DFT results

Task: estimate the DFT-r2SCAN result for pyrochlore La2Hf2O7 (space group Fd-3m).
Answer: highest mode slope 4.9 cm-1/GPa, highest mode Gruneisen parameter 1.15, least Gruneisen parameter of modes from 50 cm-1 0.75 and bulk modulus 176 GPa

Q: What does DFT-r2SCAN give for tetragonal zircon bismuth vanadium tetraoxide (T = 300 K)?
A: The median free path (heat carriers) is 3.8 nm, the median speed (heat carriers) is 2.2 km/s and the median lifetime (heat carriers) is 1.5 ps.

Task: estimate the r2SCAN and r2SCAN+rVV10 result for ordered Cd₀.₅Zn₀.₅Te₀.₅Se₀.₅ (space group No. 24).
Answer: static dielectric constant 10

Task: estimate the DFT-r2SCAN result for TiNaCsO₃ (space group No. 63).
Answer: nearest neighbours (Ti–O) 1.75 Å, nearest neighbours (Na–O) 2.38 Å and nearest neighbours (Cs–O) 2.90 Å

Task: estimate the DFT-HSE06 result for struvite-type RbMgAsO₄·6H₂O.
Answer: electronic permittivity 2.27, refractive index 1.51, birefringence 0.002, reflectance below the gap 0.041 and electronic polarisability 17.1 Å³ per formula unit

Q: What does r2SCAN+rVV10 give for rhombohedral boron nitride (T = 600 K)?
A: The lattice thermal conductivity is 120 W/(m K), the isotopically pure lattice thermal conductivity is 140 W/(m K), the lattice thermal conductivity in 100 nm grains is 90 W/(m K), the lattice thermal diffusivity is 37 mm²/s, the isochoric heat capacity is 3.31 MJ/(m³ K) and the heat capacity weighted anharmonic linewidth percent of frequency is 0.85.

Q: What does HSE06+SOC give for p-type carriers in ordered Ge₀.₂₅Si₀.₇₅ (space group No. 115)?
A: The highest power factor over relaxation time (300 K) is 12 ×10¹⁰ W/(m K² s), the highest power factor over relaxation time (600 K) is 38 ×10¹⁰ W/(m K² s) and the highest power factor over relaxation time (900 K) is 69 ×10¹⁰ W/(m K² s).

Task: estimate the r2SCAN+rVV10 result for CdS (cadmium monosulfide) (space group No. 186).
Answer: formation energy -0.8 eV per atom
Experimentally, CdS (greenockite, P63mc) has a formation enthalpy of -161.9 kJ/mol (298.15 K).

Task: estimate the DFT-r2SCAN result for the S 2p core level of Cu3S2 (space group P-421m) (reference: 2H-TaS2, in space group 194).
Answer: binding energy from the Fermi level 161.66 eV, binding energy shift 0.85 eV, initial state part of the shift 1.09 eV and screening part of the shift -0.25 eV

Q: What does DFT-r2SCAN give for hexagonal manganese monoarsenide?
A: The highest mode slope is 4.6 cm-1/GPa, the highest mode Gruneisen parameter is 1.17, the least Gruneisen parameter of modes from 50 cm-1 is 1.17 and the bulk modulus is 68 GPa.
In experiments on it, the bulk modulus is 28.8 GPa (single crystal, Reuss value from compliances measured by Dörfler and Bärner).

Q: What does r2SCAN+rVV10 give for Cu(AsF₆)₂ (copper(II) hexafluoroarsenate) (space group No. 2) (T = 300 K)?
A: The cubic forces at classical thermal displacements percent of harmonic is 15, the four phonon percent of heat carrying phonons scattering is 20 and the tunnelling percent of conductivity is 17.

Q: What does r2SCAN+rVV10 give for SnAu₂BaS₄ (space group No. 23) (T = 300 K)?
A: The median speed (heat carriers along the worst direction) is 0.92 km/s and the median lifetime (heat carriers along the worst direction) is 11 ps.

Q: What does DFT-r2SCAN give for RuPrSi₂ (space group No. 11)?
A: The mean on site force constant (Pr) is 125 N/m, the mean on site force constant (Ru) is 246 N/m and the mean on site force constant (Si) is 161 N/m.

Q: What does DFT-r2SCAN give for RuCuCa₂O₆ (space group No. 14) (T = 600 K)?
A: The median free path (heat carriers) is 11 nm, the median speed (heat carriers) is 3.5 km/s and the median lifetime (heat carriers) is 2.4 ps.

Q: What does DFT-r2SCAN give for HfCuTlS₃ (space group No. 63)?
A: The rms displacement along one axis at 298 K (Tl) is 0.181 Å, the rms displacement along one axis at 298 K (Cu) is 0.117 Å, the rms displacement along one axis at 298 K (Hf) is 0.090 Å and the rms displacement along one axis at 298 K (S) is 0.092 Å.

Q: What does r2SCAN+rVV10 give for TiS₃ (titanium trisulphide) (space group No. 11)?
A: The percent change of axes for 1 percent of volume (a) is 0.27, the percent change of axes for 1 percent of volume (b) is 0.13 and the percent change of axes for 1 percent of volume (c) is 0.60.

Q: What does DFT-r2SCAN give for fergusonite LuNbO4 (space group C2/c)?
A: The nearest neighbours (Nb–O) is 1.86 Å and the nearest neighbours (Lu–O) is 2.27 Å.

Task: estimate the DFT-r2SCAN result for ordered Sn₀.₅Ge₀.₂₅Si₀.₂₅ (space group No. 122) (T = 300 K).
Answer: median free path (heat carriers) 2000 nm, median speed (heat carriers) 2.5 km/s and median lifetime (heat carriers) 720 ps

Task: estimate the r2SCAN+rVV10 result for GeSiSe₃ (space group No. 12) (T = 300 K).
Answer: lattice thermal conductivity within one 100 nm grain (a) 2.4 W/(m K), lattice thermal conductivity within one 100 nm grain (b) 7.7 W/(m K) and lattice thermal conductivity within one 100 nm grain (c) 0.50 W/(m K)

Q: What does DFT-r2SCAN give for K₄P₂O₇ (tetrapotassium diphosphate) (space group No. 194)?
A: The nearest neighbours (P–O) is 1.52 Å and the nearest neighbours (K–O) is 2.59 Å.

Task: estimate the HSE06+SOC result for electrons in hexagonal RbZnF3 (space group P63/mmc).
Answer: Seebeck coefficient at 600 K (doping 1e+18 per cm³) -482 μV/K, Seebeck coefficient at 600 K (doping 1e+19 per cm³) -287 μV/K and Seebeck coefficient at 600 K (doping 1e+20 per cm³) -120 μV/K

Q: What does DFT-r2SCAN give for BeZnS₂ (space group No. 115) (remark: signs depend on the cell's orientation)?
A: The piezoelectric stress coefficient (e15) is 0.03 C/m² and the piezoelectric stress coefficient (e31) is 0.01 C/m².

Task: estimate the HSE06+SOC result for conduction-band electrons in ordered Hf₀.₅Zr₀.₅Se₀.₅S₂.₅ (space group No. 6).
Answer: highest power factor over relaxation time (with a coefficient of at least 100 microvolt per K, 300 K) 11 ×10¹⁰ W/(m K² s)

Task: estimate the r2SCAN+SOC result for conduction-band electrons in CuAs₃O₈ (space group No. 12) (remark: The undoped crystal's own electrons and holes change the coefficient by 10 μV/K or more up to 10¹⁹ per cm³ at 300 K, up to 10²⁰ at 600 K and up to 10²⁰ at 900 K, and the second set's often at heavier doping and lower temperature too. Those values hang on the gap, and on giving electrons and holes the same relaxation time. r2SCAN usually makes a gap too narrow. HSE06 gives these bands a gap of 0.96 eV).
Answer: highest power factor over relaxation time (300 K) 6.7 ×10¹⁰ W/(m K² s), highest power factor over relaxation time (600 K) 13 ×10¹⁰ W/(m K² s) and highest power factor over relaxation time (900 K) 19 ×10¹⁰ W/(m K² s)

Q: What does DFT-r2SCAN give for BiInNi₂Zr₂ (space group No. 122)?
A: The isochoric specific heat at 298 K is 0.227 J/(g K).

Q: What does DFT-r2SCAN give for In₂Pd₈Se (space group No. 123)?
A: The highest phonon energy is 28 meV.

Q: What does HSE06+SOC give for electrons in CuAlGeTe4 (space group I-4)?
A: The Seebeck coefficient at 600 K (doping 1e+18 per cm³) is -461 μV/K, the Seebeck coefficient at 600 K (doping 1e+19 per cm³) is -278 μV/K, the Seebeck coefficient at 600 K (doping 1e+20 per cm³) is -118 μV/K and the Seebeck coefficient at 600 K (doping 1e+21 per cm³) is -64 μV/K.

Q: What does DFT-r2SCAN give for MgY₃O (space group No. 221)?
A: The rms displacement along one axis at 0 K (Y) is 0.041 Å, the rms displacement along one axis at 0 K (Mg) is 0.058 Å and the rms displacement along one axis at 0 K (O) is 0.059 Å.

Task: estimate the DFT-r2SCAN result for Au₂SmSi₂ (space group No. 139).
Answer: resistivity rise at 300 K 0.36 % per K, resistivity at 77 K 2.9 μΩ cm, resistivity of 8nm wire along best of three axes at 300 K 32 μΩ cm, current weighted mean free path at 300 K 11 nm, Drude lifetime at 300 K 11 fs and electronic thermal conductivity by Wiedemann Franz at 300 K 46 W/(m K)

Q: What does DFT-r2SCAN give for Li₂OHI (space group No. 62)?
A: The vibrational free energy (50 K) is 103 meV/atom, the vibrational free energy (100 K) is 99 meV/atom, the vibrational free energy (200 K) is 85 meV/atom, the vibrational free energy (298 K) is 64 meV/atom, the vibrational free energy (600 K) is -34 meV/atom and the vibrational free energy (1000 K) is -217 meV/atom.

Q: What does r2SCAN+SOC give for Pt₃PrB (space group No. 99) (remark: The undoped crystal's own electrons and holes change the coefficient by 10 μV/K or more up to 10²¹ per cm³ at 300 K, up to 10²¹ at 600 K and up to 10²¹ at 900 K, and the second set's often at heavier doping and lower temperature too. Those values, of which some even have their sign reversed, hang on the overlap, and on giving electrons and holes the same relaxation time. r2SCAN can close a real gap. In the DFT code and without spin-orbit coupling, HSE06 gives these bands no gap)?
A: The undoped conductivity over relaxation time (300 K) is 280 ×10¹⁸ per Ω m s, the undoped conductivity over relaxation time (600 K) is 280 ×10¹⁸ per Ω m s and the undoped conductivity over relaxation time (900 K) is 280 ×10¹⁸ per Ω m s.

Q: What does DFT-r2SCAN give for Ba₃Li₂NaH₉ (space group No. 164) (T = 300 K)?
A: The median free path (heat carriers) is 40 nm, the median speed (heat carriers) is 2.4 km/s and the median lifetime (heat carriers) is 16 ps.